r2SCAN meta-GGA predicts that rosiaite-type O6PbSb2 has a mean electron mass of 0.41 m_e.

r2SCAN+D3(BJ) predicts that triclinic C12H12N2Te2 (space group P-1) (at 6 GPa) has a mean electron mass of 0.74 m_e.

WC predicts that tetragonal Li5OP (space group P4/mmm) has a mean electron mass of 0.47 m_e.

r2SCAN meta-GGA gives tetragonal As2Ba3OZn (space group P4/mmm) (at 0.5 GPa) a mean electron mass of 0.48 m_e.

DFT (PBEsol) gives rhombohedral InO4ScZn (space group R3m) a mean electron mass of 0.26 m_e.

r2SCAN meta-GGA predicts that monoclinic Ag2O6PV (space group C2/m) (remark: doubtful) has a mean electron mass of 3.87 m_e.

DFT (PBEsol) gives B3 BeTe a mean electron mass of 0.33 m_e.

LMBJ predicts that tetragonal BaFRbTe (space group P4/nmm) has a mean electron mass of 0.66 m_e.

non-SCC DFTB+LJ (tight binding) predicts that orthorhombic MoS3 (space group Pnma) (+2.4% biaxial strain in the (001) plane, other dimensions held) (remark: doubtful) has a mean electron mass of 2.56 m_e.

HSE06 hybrid DFT predicts that CuGa2PS2 (space group I-4m2) (+4.5% uniaxial strain along [001]) has a mean electron mass of 0.19 m_e.

DFT (PBEsol) gives Lu2AlNbO7 (space group Cm) (+1.6% biaxial strain in the (001) plane) (remark: doubtful) a mean electron mass of 2.70 m_e.

DFT (PBEsol) gives wurtzite-stannite Cu2MgSe4Si (-0.5% uniaxial strain along [010]) a mean electron mass of 0.12 m_e.

r2SCAN+D3(BJ) gives monoclinic P4S9 (space group P2_1/c) (+2% uniaxial strain along [100]) (remark: doubtful: two programs disagree under rVV10) a mean electron mass of 1.72 m_e.

DFT-LDA gives rhombohedral BiLaMg2O6 (space group R3) a mean electron mass of 0.46 m_e.

v2-sregTM gives monoclinic AlO4W (space group C2/m) (+2.4% biaxial strain in the (001) plane) (remark: doubtful) a mean electron mass of 2.19 m_e.

r2SCAN meta-GGA gives Bi2O2Se (space group I4/mmm) (+1.5% uniaxial strain along [100]) (remark: doubtful: the result may have an error that comes from the set-up or the analysis) a mean electron mass of 0.18 m_e. In experiments on unstrained Bi2O2Se (body-centred tetragonal, I4/mmm), the electron mass is 0.14 m_e (single crystal, in the basal plane, 10 K, ARPES).